A neutral In vacancy (V_In) (site 3 of 4) in In2SeS in P3m1, #156 (cell size N_atoms = 32) was studied in PBE+D3(BJ), where its mean outward NN displacement Δr around the defect equals -0.765 Å and its displacement d_max of the most displaced host atom equals 1.243 Å.

A (1 1 0)-oriented surface of zinc-blende InSb in F-43m, #216 (11.7 Å slab) was studied in revPBE, where its electron affinity (EA) equals 3.81 eV. Experiment gives it an electron affinity of 4.59 eV (single crystal, (110) face, photoelectric threshold minus gap).

A (10-10)-oriented surface of AgMg in R-3m, #166 (3.5 Å slab) was studied in PET-OMAD-S (machine-learned potential), where its surface formation energy equals 0.90 J/m2.

Within HSE06@PBE, hexagonal LiO in P6_3/mmc, #194 is found to have a calculated largest energy gap near the Fermi level of 4.344 eV and a calculated energy gap between occupied and unoccupied states of 4.344 eV. Measurements on LiO (P63/mmc) find an optical gap of 3.0 eV (powder, 295 K, UV/Vis diffuse reflectance).

A Pb-on-Pt substitution (Pb_Pt) in PdPtFe6 in P4/mmm, #123 (sublattice concentration 1/4) was studied in r2SCAN (remark: doubtful: it includes the strain energy of another functional's geometry), where its ΔE_sub equals 2.53 eV.

Within PBE, a (1 0 0)-oriented surface of BiInCuZr in P4/nmm, #129 (6.3 Å slab) is found to have an avg. NN distance r_NN of 2.871 Å, a z_max − z_min of the slab's atomic positions of 4.659 Å and a shortest interatomic distance of 2.704 Å.

BiTl2AsCl8 in Immm, #71 was studied in PBEsol, where its mean atomic volume equals 31.7 Å³ per atom.

PtPd3As8 in R-3, #148 was studied in PBEsol, where its mean atomic volume equals 17.9 Å³ per atom.

P substituting for Se in Al2SeS in P-6m2 (25% P) was studied in PBE+D3(BJ), where its a equals 3.669 Å, its cell length c equals 15.53 Å, its average bond length at the dopant site (3 nearest neighbors) equals 2.253 Å and its atomic volume change ΔΩ/Ω_0 equals -1.117 %.

Within PBEsol, Te substituting for Sb in Al4PAs2Sb in R3m (1 in 4) is found to have an a of 4.067 Å, a cell length c of 39.72 Å, an average bond length at the dopant site (4 nearest neighbors) of 2.691 Å and an atomic volume change ΔΩ/Ω_0 of -0.272 %.

A neutral Se vacancy (V_Se) in TiSe in P6_3/mmc, #194 (cell size N_atoms = 36) was studied in GFN1-xTB (tight binding), where its density of states within about 0.4 eV of the Fermi energy equals 3.348 states/eV per atom.

Within r2SCAN, WNb2TaO8 in Cmm2, #35 (remark: doubtful: it includes the strain energy of another functional's geometry) is found to have a heat of formation of -2.58 eV atom⁻¹.

Within PBE, a (100) film of Ru2GeSi (about 10 Å thick, with Sn for the outermost Ge) is found to have a density of states within about 0.2 eV of the Fermi energy of 0.784 states/eV per atom.

Within r2SCAN, a neutral Ag vacancy (V_Ag) in Al2CuAg in P2/m, #10 (cell size N_atoms = 32) is found to have a density of states within about 0.4 eV of the Fermi energy of 0.325 states/eV per atom.

A (0 1 0)-oriented surface of ZrS2 in P2_1/c, #14 (12.7 Å slab) was studied in PBE, where its calculated minimum direct band gap equals 1.044 eV.

A (11-20)-oriented surface of TaSiC2 in P3m1, #156 (4.8 Å slab) was studied in PBEsol, where its density of states within about 0.2 eV of the Fermi energy equals 0.288 states/eV per atom.